Calculated properties

According to HSE06 hybrid DFT, the Ti-Nb-Mo compound TiNbMo4 (F-43m, #216) has a compression modulus of 232 GPa. At the PET-OMAD-S (machine-learned potential) level, the La-Ni-Al compound LaNi2Al3 (P6/mmm, #191) shows a compression modulus of 99 GPa. At the DFT (PBEsol) level, zinc-blende MgSe (external pressure of 1 GPa) shows a compression modulus of 52 GPa. As measured, MgSe (Fm-3m) has a bulk modulus of 62.8 GPa (powder, energy-dispersive X-ray diffraction under pressure). According to PET-OMat-S (machine-learned potential), the Nb-Ni compound Nb3Ni (Pm-3n, #223) has a compression modulus of 175 GPa.